With rev-vdW-DF2, we obtain for RhTeCl (space group C2/m) (+3.6% [001]/[010] shear strain) a theoretical bandgap energy of 0.5 eV. In experiments on unstrained RhTeCl (C2/m), the band gap is 0.7 eV (295 K, transmission EELS excitation onset).
Calculations on HfZrTaS6 (space group P3m1) with TASK yield a theoretical bandgap energy of 0.0 eV.